First-principles data

Q: What does LDA give for C2H6N4Se2 in P21/c (+1.5% biaxial strain in the (001) plane, other dimensions held)?
A: The harmonic mean of the directional hole effective masses is 1.418 m_e.

Q: What does revTPSS give for Pd3CuSr2P4 in P-4m2 (biaxially strained by +3% in the (001) plane) (remark: doubtful)?
A: The density of states within about 0.2 eV of the Fermi energy is 0.409 states/eV per atom.

Task: estimate the HSE06 result for Au3Ag2MgSc in C2.
Answer: density of states within about 0.2 eV of the Fermi energy 0.351 states/eV per atom

Q: What does PET-OMat-S (machine-learned potential) give for W4Ta in I4/m?
A: The bulk modulus B is 274 GPa.

Task: estimate the HSE06 result for Cu3KS2 in R-3m (remark: doubtful: it includes the strain energy of another functional's geometry).
Answer: formation energy per atom -0.44 eV per atom

Q: What does HSE06 give for Hf2S3 in C2/m?
A: The formation energy per atom is -1.70 eV per atom.

Task: estimate the PBEsol result for ScCs2I5 in P4/mmm.
Answer: atomic volume 47.7 Å³/atom

Q: What does PBEsol give for Al5Cu4Co in C2/m?
A: The density of states within about 0.2 eV of the Fermi energy is 0.328 states/eV per atom, the Voigt–Reuss–Hill shear modulus is 74.44 GPa, the Young's modulus (Voigt–Reuss–Hill average) is 188.5 GPa, the Poisson's ratio (Voigt–Reuss–Hill average) is 0.266, the longitudinal acoustic velocity (polycrystalline average) is 6.460 km/s and the S-wave velocity of the polycrystalline material is 3.648 km/s.

Q: What does MACE-MPA-0 (machine-learned potential) give for Ga4Mn2Sc in I4/mmm (remark: without LO-TO splitting)?
A: The highest Γ-point phonon frequency is 277 cm-1.

Q: What does r²SCAN give for IrV11 in Immm?
A: The density of states within about 0.4 eV of the Fermi energy is 1.199 states/eV per atom, the Voigt–Reuss–Hill shear modulus is 60.26 GPa, the Young's modulus (Voigt–Reuss–Hill average) is 165.2 GPa, the Poisson's ratio (Voigt–Reuss–Hill average) is 0.371, the longitudinal acoustic velocity (polycrystalline average) is 6.110 km/s and the S-wave velocity of the polycrystalline material is 2.766 km/s.

Q: What does r²SCAN give for InGa2AlAs4 in I-4?
A: The c13 is 50.67 GPa, the c33 is 106.7 GPa, the c44 is 53.27 GPa, the Poisson's ratio (Voigt–Reuss–Hill average) is 0.251, the empirically predicted hardness HV is 6.273 GPa and the longitudinal acoustic velocity (polycrystalline average) is 4.999 km/s.

Task: estimate the r²SCAN result for RhRb3H6 in Fm-3m (under 3 GPa).
Answer: atomic volume 14.9 Å³/atom

Task: estimate the HSE06 result for OsSc2LiO6 in P2_1/c (biaxially strained by +0.5% in the (001) plane).
Answer: max. atomic spin moment ms 2.201 μ_B

Q: What does HSE06+D3(BJ) give for CH4N2S in P4/nmm?
A: The calculated band-gap energy is 5.22 eV.

Task: estimate the PBEsol+D3(BJ) result for AsOF in Cc (biaxially strained by +3% in the (100) plane).
Answer: electron effective mass m* 0.86 m_e

Task: estimate the r²SCAN result for Ca2In in P-62m.
Answer: lattice parameter a 9.061 Å, c 4.177 Å, mass per unit volume 3.271 g/cm3, average nearest-neighbor distance ⟨dNN⟩ 3.325 Å and closest interatomic contact involving indium 3.195 Å

Task: estimate the HSE06 result for K5AgO2Se in P4/mmm (+2% uniaxial strain along [001], other dimensions held).
Answer: calculated band-gap energy 2.72 eV

Task: estimate the r²SCAN result for Mn2Sr3O5 in Immm.
Answer: formation energy per atom -2.62 eV per atom

Task: estimate the BEEF-vdW result for BaCu4P2 in R-3m (remark: doubtful: it includes the strain energy of another functional's geometry).
Answer: formation energy per atom -0.37 eV per atom

Q: What does revTPSS give for Zr4RuSi4 in C2/m (+3.6% shear strain between [010] and [001])?
A: The density of states within about 0.2 eV of the Fermi energy is 0.477 states/eV per atom.

Experiment gives RuGe (B20 cubic, P213) a band gap of 0.15 eV (ceramic, electrical resistivity).
Q: What does HSE06 give for RuGe in P6_3/mmc (wurtzite-type initial configuration)?
A: The calculated band-gap energy is 0.00 eV.

Q: What does HSE06 give for TlK2CsCl4 in P2/m (biaxially strained by +0.5% in the (010) plane)?
A: The calculated direct band gap is 5.016 eV and the median optical transition energy is 10.02 eV.

Task: estimate the r²SCAN result for Ni2Ru3Si5 in R-3m.
Answer: calculated band-gap energy 0.00 eV

Task: estimate the GAM result for Zn2Hg3S2Te3 in Imm2 (at 6 GPa).
Answer: atomic volume 24.2 Å³/atom